First-principles data

Within DFT-HSE06, the point defect P_O (site 4 of 8) in ordered Sr₀.₂₅Ca₀.₇₅HfO₃ (space group Pm) (1 in 24) is found to have a unit-cell parameter a of 5.659 Å, a unit cell dimension b of 8.318 Å, a unit-cell edge length c of 5.728 Å, an average bond length at the dopant site (4 nearest neighbors) of 2.610 Å and a relative change in mean atomic volume of 3.969 %. The point defect S_N (site 3 of 3) in Mg₃MoN₄ (space group Pmn2₁) (1 in 16) was studied in DFT-r2SCAN, where its unit-cell parameter a equals 6.789 Å, its unit cell dimension b equals 5.895 Å, its unit-cell edge length c equals 5.298 Å, its average bond length at the dopant site (4 nearest neighbors) equals 2.382 Å and its relative change in mean atomic volume equals 3.926 %. Within DFT-PBEsol, the point defect Cu_Co (site 3 of 5) in Co₅Pd₃ (space group R3m) (5% Cu) is found to have a unit-cell parameter a of 2.605 Å, a unit-cell edge length c of 49.96 Å, an average bond length at the dopant site (12 nearest neighbors) of 2.539 Å and a relative change in mean atomic volume of 0.283 %. Within DFT-r2SCAN, AgBC4N4 (space group P-43m) is found to have a unit-cell parameter a of 5.744 Å. Experimentally, it has a = 5.732 Å (single crystal, single-crystal X-ray diffraction). Within DFT-r2SCAN, the point defect P_N (site 1 of 2) in HfNb₄MoN₆ (space group R3) (1 in 24) is found to have a unit-cell parameter a of 5.188 Å, a unit-cell edge length c of 16.87 Å, an average bond length at the dopant site (6 nearest neighbors) of 2.351 Å and a relative change in mean atomic volume of 2.168 %. Ru₂CoNiGe₄ (space group Cm) was studied in DFT-r2SCAN, where its unit-cell parameter a equals 11.40 Å, its unit cell dimension b equals 3.740 Å, its unit-cell edge length c equals 5.405 Å, its calculated density equals 8.976 g/cm³, its nearest-neighbor distance averaged over all atoms equals 2.358 Å and its conventional unit cell angle β equals 101.5 degrees. Within DFT-r2SCAN, Sc₃Ir₂Sn (space group P4/mmm) is found to have a unit-cell parameter a of 3.134 Å, a unit-cell edge length c of 11.49 Å, a calculated density of 9.388 g/cm³, a nearest-neighbor distance averaged over all atoms of 2.826 Å and a shortest interatomic contact of 2.755 Å. ordered Cd₀.₅Hg₀.₅S (space group R-3m) was studied in DFT-r2SCAN, where its unit-cell parameter a equals 4.107 Å and its unit-cell edge length c equals 21.79 Å. Within DFT-r2SCAN, the point defect Ag_Zn (next to 4 Nb and 8 Zn) in ZrNbZn₆ (space group P4/mmm) (1 in 24) is found to have a unit-cell parameter a of 4.001 Å, a unit-cell edge length c of 7.881 Å, an average bond length at the dopant site (12 nearest neighbors) of 2.807 Å and a relative change in mean atomic volume of 0.973 %. Within DFT-HSE06, In4AlP3Sb2 (space group I-4m2) is found to have a unit-cell parameter a of 4.304 Å, a unit-cell edge length c of 30.34 Å, a calculated density of 4.862 g/cm³, a nearest-neighbor distance averaged over all atoms of 2.601 Å and a shortest interatomic contact of 2.580 Å. Within DFT-r2SCAN, Mo substituting for Fe (next to 7 Fe, 3 Ni and 4 P) in Fe2NiP (space group P1) (1 in 16) is found to have a unit-cell parameter a of 4.443 Å, a unit cell dimension b of 6.771 Å, a unit-cell edge length c of 6.741 Å, an average bond length at the dopant site (14 nearest neighbors) of 2.661 Å and a relative change in mean atomic volume of 2.028 %. PdNi₂Ge₂Si (space group P4mm) was studied in DFT-r2SCAN, where its unit-cell parameter a equals 3.847 Å, its unit-cell edge length c equals 5.644 Å, its calculated density equals 7.894 g/cm³, its nearest-neighbor distance averaged over all atoms equals 2.378 Å and its mean separation ⟨d⟩ between palladium and its 9 closest neighbors equals 2.650 Å. Y₂FeAl₄Ge₂ (space group I4/mmm) was studied in DFT-r2SCAN, where its unit-cell parameter a equals 4.122 Å and its unit-cell edge length c equals 19.59 Å. Experimentally, it has a = 4.138 Å (polycrystal, powder XRD). ScNb₂Al (space group P4/mmm) was studied in DFT-r2SCAN, where its unit-cell parameter a equals 4.011 Å and its unit-cell edge length c equals 4.575 Å. The point defect Ga_Sn in CdSnPSb (space group P1) (1 in 10) was studied in DFT-r2SCAN, where its unit-cell parameter a equals 6.238 Å, its unit cell dimension b equals 6.223 Å, its unit-cell edge length c equals 7.423 Å, its average bond length at the dopant site (4 nearest neighbors) equals 2.522 Å and its relative change in mean atomic volume equals -1.284 %. Ta13Cr3 (space group Amm2) was studied in DFT-r2SCAN, where its unit-cell parameter a equals 6.455 Å, its unit cell dimension b equals 9.023 Å and its unit-cell edge length c equals 9.264 Å.